According to DFT-PBE, a free-standing 2D crystal of Sb$_2$Te$_3$ (-2% in-plane biaxial strain) has a calculated widest band gap in the vicinity of the Fermi level of 0.801 eV and a calculated HOMO-LUMO gap of 0.801 eV.

At the PET-OMat-S (machine-learned potential) level, Cr$_3$S$_4$ (space group C2/m, monoclinic) (remark: not the ground state) shows a volume per atom of 16.5 Å3/atom. Measurements on it find a volume of 15.71 Å³/atom (diffraction).